Formula, Space group, Case, Functional, Remark, Result, experiment
tetragonal Ti₂NiAl, "I4/mmm, no. 139", "neutral Al vacancy defect, 32-atom cell, chemical potentials of the pure elements", HSE06 hybrid DFT, doubtful: it includes the strain energy of another functional's geometry, formation energy 3.69 eV, -
(101̄0)-oriented hexagonal Ni₃Al surface, "P6₃/mmc, no. 194", thickness t = 8.7 Å, mTASK, doubtful, work function 4.25 eV, -
(010)-oriented orthorhombic Ba₂SrS₃ surface, "Immm, no. 71", thickness t = 9.3 Å, HSEsol+SOC, -, ionization energy 4.88 eV, -
tetragonal Rh₂AgAu₃Zn₆, "I4mm, no. 107", -, DFT (PBEsol), -, volume 14.5 Å³/atom, -
NbPt₂, -, "(110)-oriented film, thickness ~10 Å, Ti replacing the outermost Nb atoms", GAM, -, work function 4.55 eV, -
Co2NiCu2, I4mm, "(110) surface, 5.2 Å film", DFT (PBEsol), -, surface energy 2.46 J/m2, -
tetragonal Ta₄Pt₅, "I4/mmm, no. 139", -, DFT (PBEsol), -, volume 16.0 Å³/atom, -
tetragonal Fe₄CoPd₂Ni, "P4/mmm, no. 123", "neutral interstitial H atom, supercell size: 32 atoms", r2SCAN meta-GGA, -, density of states within about 0.4 eV of the Fermi level 0.691 states/eV per atom; spin polarisation near the Fermi level -63.09 %; net spin moment of the cell 60.6 μB; largest spin moment on one atom 3.139 μB, -
hexagonal MgPtSn, "P6̄2m, no. 189", "Ni on the Pt site (next to 3 Mg and 6 Sn), 1 out of 9", r2SCAN meta-GGA, -, lattice constant a 7.428 Å; lattice constant c 3.535 Å; mean distance from the doped site to its 9 nearest neighbours 2.745 Å; change in volume per atom -1.786 %, -
orthorhombic AgHg₂InSe₂S₂, "Fmm2, no. 42", -, SCAN0, doubtful: it includes the strain energy of another functional's geometry, energy of mixing from AgHg2InS4 and AgHg2InSe4 in the I-42m structure 4.517 meV/atom, -
tetragonal Rb₂MnF₅, "P4/mmm, no. 123", -, r2SCAN meta-GGA, -, largest spin moment on one atom 3.409 μB, "ordered moment 3.3 μB (for Mn, neutron powder diffraction)"
(110)-oriented orthorhombic Mg₃Gd₂Ni₂ surface, "Cmmm, no. 65", thickness t = 11.4 Å, HSE06 hybrid DFT, doubtful: it includes the strain energy of another functional's geometry, surface energy 1.05 J/m2, -